{"formula": "MnO", "sg": "I-4m2", "xc": "DFT (r2SCAN)", "calculated bandgap energy [eV]": 0.42, "experimental value": "MnO (Fm-3m): band gap = 4.1 eV (powder, O K-edge x-ray emission and absorption)"}
{"formula": "LuY2O4I", "sg": "Cmc2_1", "xc": "HSE06 with spin-orbit coupling", "calculated bandgap energy [eV]": 5.24}
{"formula": "PdBr2", "sg": "I4_1/a", "case": "spin polarization neglected", "xc": "r²SCAN+rVV10", "calculated bandgap energy [eV]": 0.97}
{"formula": "ZnAlPSe", "sg": "Pbam", "xc": "DD-RSH-CAM with spin-orbit coupling", "calculated bandgap energy [eV]": 3.02}